Simulation summary

GGA-PBEsol gives N₄Ti₃Y (space group Pm3̄m) a polycrystalline P-wave velocity of 9.164 km s⁻¹, a polycrystalline transverse sound velocity of 5.482 km s⁻¹ and an elastic-constant Debye temperature T_D of 823.1 K.
GGA-PBEsol gives TlY₃Zn₂ (space group P3̄m1) a polycrystalline P-wave velocity of 4.004 km s⁻¹, a polycrystalline transverse sound velocity of 2.221 km s⁻¹ and an elastic-constant Debye temperature T_D of 257.5 K.
GGA-PBEsol gives rock-salt MgS (space group Fm3̄m) (+3% shear strain between [110] and [001]) a polycrystalline P-wave velocity of 7.501 km s⁻¹, a polycrystalline transverse sound velocity of 4.515 km s⁻¹ and an elastic-constant Debye temperature T_D of 573.9 K.
PET-OMAD-S (machine-learned potential) gives oldhamite (CaS) a polycrystalline P-wave velocity of 6.557 km s⁻¹, a polycrystalline transverse sound velocity of 3.873 km s⁻¹ and an elastic-constant Debye temperature T_D of 453.5 K.
PET-OMAD-S (machine-learned potential) predicts that fluorite CdF₂ (space group Fm3̄m) has a polycrystalline P-wave velocity of 4.748 km s⁻¹, a polycrystalline transverse sound velocity of 2.111 km s⁻¹ and an elastic-constant Debye temperature T_D of 301.2 K. In experiments on it, the longitudinal speed of sound is 4.829 km/s (fluorite, 295 K, Hill average of single-crystal constants, ultrasonic pulse), the transverse speed of sound is 2.274 km/s (fluorite, 295 K, Hill average of single-crystal constants, ultrasonic pulse) and the Debye temperature is 321.9 K (fluorite, 295 K, from elastic constants, Hill average of single-crystal constants, ultrasonic pulse).
PET-OMAD-S (machine-learned potential) gives cubic NiP₂ a polycrystalline P-wave velocity of 7.380 km s⁻¹, a polycrystalline transverse sound velocity of 4.060 km s⁻¹ and an elastic-constant Debye temperature T_D of 571.0 K.
GGA-PBEsol predicts that AlBP₂ (space group R3m) (-1% biaxial strain in the (11-20) plane) has a polycrystalline P-wave velocity of 8.919 km s⁻¹, a polycrystalline transverse sound velocity of 5.226 km s⁻¹ and an elastic-constant Debye temperature T_D of 690.8 K.
PET-OMAD-S (machine-learned potential) gives Li2O (space group Fm-3m) (at 10 GPa) a polycrystalline P-wave velocity of 10.04 km s⁻¹, a polycrystalline transverse sound velocity of 6.120 km s⁻¹ and an elastic-constant Debye temperature T_D of 1041 K.
PET-OMAD-S (machine-learned potential) gives rock-salt ClLi (at 2.5 GPa) a polycrystalline P-wave velocity of 5.815 km s⁻¹, a polycrystalline transverse sound velocity of 3.377 km s⁻¹ and an elastic-constant Debye temperature T_D of 449.3 K. When ClLi (Fm-3m) at ambient pressure is measured, the Debye temperature is 422 K. When ClLi (rock salt, Fm-3m) at ambient pressure is measured, the longitudinal speed of sound is 5.17 km/s (300 K, Hill average of measured single-crystal constants, ultrasonic pulse) and the transverse speed of sound is 3.108 km/s (300 K, Hill average of single-crystal constants, ultrasonic pulse).
GGA-PBEsol gives ordered Zr₀.₅Ti₀.₅C (space group P4/mmm) a polycrystalline P-wave velocity of 8.945 km s⁻¹, a polycrystalline transverse sound velocity of 5.411 km s⁻¹ and an elastic-constant Debye temperature T_D of 790.4 K.
PET-OMAD-S (machine-learned potential) predicts that YCu (space group Pm-3m) has a polycrystalline P-wave velocity of 4.312 km s⁻¹, a polycrystalline transverse sound velocity of 2.311 km s⁻¹ and an elastic-constant Debye temperature T_D of 282.7 K. In experiments on YCu (Pnma), the Debye temperature is 260 K (calorimetric, calorimetry 2-80 K).
GGA-PBEsol predicts that antifluorite Rb2Se (space group Fm-3m) (+2.4% biaxial strain in the (001) plane) has a polycrystalline P-wave velocity of 2.652 km s⁻¹, a polycrystalline transverse sound velocity of 1.465 km s⁻¹ and an elastic-constant Debye temperature T_D of 138.6 K.
GGA-PBEsol gives Ca₃Ga₃GeH₃Sn₂ (space group R3) a polycrystalline P-wave velocity of 4.537 km s⁻¹, a polycrystalline transverse sound velocity of 2.749 km s⁻¹ and an elastic-constant Debye temperature T_D of 340.7 K.
PET-OMat-S (machine-learned potential) predicts that N₄WZr₃ (space group Pm3̄m) has a polycrystalline P-wave velocity of 6.657 km s⁻¹, a polycrystalline transverse sound velocity of 3.433 km s⁻¹ and an elastic-constant Debye temperature T_D of 505.3 K.
GGA-PBEsol gives cubic SeZn (-2% biaxial strain in the (001) plane) a polycrystalline P-wave velocity of 4.463 km s⁻¹, a polycrystalline transverse sound velocity of 2.281 km s⁻¹ and an elastic-constant Debye temperature T_D of 271.8 K. In the lab, unstrained SeZn (F-43m) shows a longitudinal speed of sound of 4.58 km/s, a transverse speed of sound of 2.46 km/s and a Debye temperature of 271 K (calorimetric, low-temperature heat capacity).
PET-OMAD-S (machine-learned potential) gives AgCl₆Cs₂In double perovskite a polycrystalline P-wave velocity of 3.396 km s⁻¹, a polycrystalline transverse sound velocity of 1.709 km s⁻¹ and an elastic-constant Debye temperature T_D of 187.9 K.
GGA-PBEsol gives ordered Hf₀.₅Ti₀.₅C (space group P4/mmm) a polycrystalline P-wave velocity of 7.368 km s⁻¹, a polycrystalline transverse sound velocity of 4.493 km s⁻¹ and an elastic-constant Debye temperature T_D of 661.2 K.
GGA-PBE predicts that rock-salt BaSe has a polycrystalline P-wave velocity of 3.632 km s⁻¹, a polycrystalline transverse sound velocity of 2.087 km s⁻¹ and an elastic-constant Debye temperature T_D of 207.3 K.
PET-OMAD-S (machine-learned potential) gives GeNiTi half-Heusler a polycrystalline P-wave velocity of 6.173 km s⁻¹, a polycrystalline transverse sound velocity of 3.486 km s⁻¹ and an elastic-constant Debye temperature T_D of 472.5 K.
EAM (force field) predicts that Pb (space group Fm-3m) has a polycrystalline P-wave velocity of 2.203 km s⁻¹, a polycrystalline transverse sound velocity of 0.652 km s⁻¹ and an elastic-constant Debye temperature T_D of 71.55 K. In the lab, it shows a longitudinal speed of sound of 2.16 km/s (polycrystal, 295 K), a transverse speed of sound of 0.7 km/s (isotropic) and a Debye temperature of 105 K (fcc).
GGA-PBEsol predicts that ordered Ge₀.₅Si₀.₅C (space group R3m) (+1.6% biaxial strain in the (0001) plane) has a polycrystalline P-wave velocity of 8.995 km s⁻¹, a polycrystalline transverse sound velocity of 5.739 km s⁻¹ and an elastic-constant Debye temperature T_D of 822.7 K.
GGA-PBEsol predicts that ordered Si₀.₇₅Ge₀.₂₅O₂ (space group Immm) has a polycrystalline P-wave velocity of 10.44 km s⁻¹, a polycrystalline transverse sound velocity of 6.212 km s⁻¹ and an elastic-constant Debye temperature T_D of 1013 K.
DFT-LDA predicts that AgIr₂Y₃ (space group P3̄m1) has a polycrystalline P-wave velocity of 4.213 km s⁻¹, a polycrystalline transverse sound velocity of 2.064 km s⁻¹ and an elastic-constant Debye temperature T_D of 255.5 K.
PET-OMAD-S (machine-learned potential) gives rock-salt AsSc (at 10 GPa) a polycrystalline P-wave velocity of 6.154 km s⁻¹, a polycrystalline transverse sound velocity of 3.322 km s⁻¹ and an elastic-constant Debye temperature T_D of 421.3 K.